Task: estimate the HSE06+D3(BJ) result for AlGaTe$_{3}$ (Cmc2$_{1}$, No. 36).
Answer: bulk modulus 39 GPa

Q: What does HSE06 give for Sc$_{2}$TiN$_{2}$ (Immm, No. 71)?
A: The calculated band gap is 0.00 eV.

Task: estimate the HSE06 result for Nb$_{4}$B$_{2}$SnP (P$\bar{6}$m2, No. 187).
Answer: density of states within about 0.2 eV of the Fermi level 0.300 states/eV per atom

Task: estimate the HSE06 result for Mg2Cd2HgTe5 (R3m) (-3.6% biaxial strain in the (0001) plane, other dimensions held).
Answer: lowest optical phonon at the zone centre (negative if imaginary) 17.18 cm⁻¹

Q: What does optB88-vdW give for AuInSSe (I212121)?
A: The formation energy is -0.32 eV/atom.

Task: estimate the PBEsol result for CuZn5 (R32).
Answer: volume 13.2 Å³/atom

Task: estimate the MACE-MPA-0 (machine-learned potential) result for CaLa$_{2}$ZrO$_{6}$ (R$\bar{3}$, No. 148).
Answer: lowest optical phonon at the zone centre (negative if imaginary) 92.73 cm⁻¹

Q: What does LDA give for NbCo$_{2}$Zn (Fm$\bar{3}$m, No. 225) (+1.2% equibiaxial strain in (001))?
A: The magnetic moment is 0.00 μB/atom.

Task: estimate the BLYP result for Ti$_{5}$Pd (P4/mmm, No. 123) (remark: doubtful: it relaxed to a cell whose proportions differ from the given one's by over 8%).
Answer: formation energy -0.19 eV/atom

In experiments on Fe3Si (Fm-3m), the saturation moment per atom is 1.2 μB (saturation magnetization).
Task: estimate the LDA result for Fe$_{3}$Si (I4/mmm, No. 139).
Answer: magnetic moment 1.03 μB/atom

Task: estimate the HSE06 result for Mg2PtAl (P63/mmc).
Answer: calculated band gap 0.00 eV

Q: What does optB88-vdW give for CaLiScIn (F$\bar{4}$3m, No. 216)?
A: The elastic constant C44 is 38.65 GPa, the Poisson's ratio (Hill average) is 0.237, the longitudinal speed of sound in a polycrystal is 4.680 km/s, the transverse speed of sound in a polycrystal is 2.747 km/s and the elastic Debye temperature is 312.2 K.

Task: estimate the HSE06 result for Sr2CN2I2 (C2/m) (on the lattice of Ba2CN2I2).
Answer: calculated smallest direct gap 4.815 eV

Q: What does r2SCAN+D3(BJ) give for Al$_{4}$ZrSiO$_{10}$ (Amm2, No. 38)?
A: The formation energy is -3.24 eV/atom.

Q: What does HSE06 give for ScAlN2 (R-3m) (at 12 GPa)?
A: The calculated smallest direct gap is 3.802 eV.

Task: estimate the GAM result for Ca$_{2}$BiIO$_{6}$ (R3, No. 146).
Answer: lowest optical phonon at the zone centre (negative if imaginary) 93.42 cm⁻¹, mean electronic relative permittivity 4.681 and long-wavelength refractive index (mean over directions) 2.164